Computed values

Compound	Space group	Case	Theory	Remark	Result	experimental value
boron nitride	F-43m, No. 216	at 16 GPa	PBEsol	without LO-TO splitting	highest optical phonon frequency at Γ 1099 cm⁻¹	BN (zinc blende (cubic), F-43m) at ambient pressure: highest zone-centre phonon = 1056 cm⁻¹ (Raman scattering)
rock-salt CaO	Fm-3m	-	PET-OMat-S (machine-learned potential)	-	atomic volume 14.2 Å³ per atom	volume = 13.91 Å³/atom (diffraction)
tungsten phosphide	P6$_3$/mmc, No. 194	-	PBEsol	-	electronic density of states near the Fermi level (within about 0.2 eV) 0.370 states/eV per atom; Fermi velocity averaged over the Fermi surface 7.084 10⁵ m/s; ħω_p (directional average) 6.083 eV; ω$_p$ (basal plane) 5.410 eV; ħω_p,c 7.244 eV; directionally averaged resistivity–mean free path product 10.16 10⁻¹⁶ Ω m²	-
VZrC$_2$	P-6m2, No. 187	-	PET-OMat-S (machine-learned potential)	without LO-TO splitting	highest optical phonon frequency at Γ 706 cm⁻¹	-
hexagonal rhenium diboride	-	at 16 GPa	PBEsol	-	electronic density of states near the Fermi level (within about 0.2 eV) 0.205 states/eV per atom; ħω_p (directional average) 6.378 eV; ω$_p$ (basal plane) 4.734 eV; ħω_p,c 8.787 eV; directionally averaged resistivity–mean free path product 10.35 10⁻¹⁶ Ω m²; in-plane ρ$_0$ × λ (⊥ c) 16.58 10⁻¹⁶ Ω m²	-
ordered Ta$_{0.75}$Nb$_{0.25}$C	P4/mmm, No. 123	-	PBE	-	computed energy gap 0.00 eV	-
zinc-blende ZnSe	F-43m	-1% biaxial strain in the (111) plane	PBE	-	wavenumber of the lowest-lying optical phonon at the Brillouin zone centre (negative if imaginary) 197.5 cm⁻¹	-
cubic zinc telluride	-	at 4 GPa	HSE06@PBE	-	computed energy gap 2.58 eV	ZnTe (F-43m) at ambient pressure: band gap = 2.26 eV
wurtzite ZnO	P63mc	-2.25% biaxial strain in the (0001) plane	PET-MAD-S 1.6 (machine-learned potential)	-	E$_{strained}$ − E$_{unstrained}$ 8.516 meV atom⁻¹; average in-plane stress (σ$_{xx}$ + σ$_{yy}$)/2 (tensile > 0) -5.163 GPa	-
Hg4Te3Se	P-43m	-	PET-OMAD-S (machine-learned potential)	-	highest phonon frequency at q = 0 for the cell used in the calculation 148.7 cm⁻¹; ΔE$_{mix}$ vs. F-43m HgTe and F-43m HgSe 6.637 meV atom⁻¹	-
LaRh3B	Pm-3m	-	LDA	-	electronic density of states near the Fermi level (within about 0.2 eV) 0.714 states/eV per atom	-
RbO$_3$Br	R3m, No. 160	+1% biaxial strain in the (0001) plane, other dimensions held	BLYP	doubtful: it relaxed to a cell whose proportions differ from the given one's by over 8%	E$_{strained}$ − E$_{unstrained}$ 0.582 meV atom⁻¹; average in-plane stress (σ$_{xx}$ + σ$_{yy}$)/2 (tensile > 0) 0.422 GPa	-
VCd$_3$	I4/mmm, No. 139	-	r²SCAN	-	electronic density of states near the Fermi level (within about 0.2 eV) 0.588 states/eV per atom; Fermi velocity averaged over the Fermi surface 4.075 10⁵ m/s; spin polarisation of the electronic states near the Fermi level 23.65 %; largest atomic spin magnetic moment 2.804 μ_B	-
PtAg$_2$	P-3m1, No. 164	-	LDA	-	computed energy gap 0.00 eV	-
potassium tantalate	Pm-3m, No. 221	-1% biaxial strain in the (001) plane	PBEsol	-	computed E$_g$^dir 2.714 eV	unstrained KTaO3 (Pm-3m): smallest direct gap = 4.35 eV (single crystal, spectroscopic ellipsometry)
ordered Zn$_{0.75}$Cd$_{0.25}$O	Pm-3m, No. 221	-	PBEsol	doubtful: the cell and its end members may not have kept one structure	ΔE$_{mix}$ vs. Fm-3m CdO and Fm-3m ZnO 94.29 meV atom⁻¹	-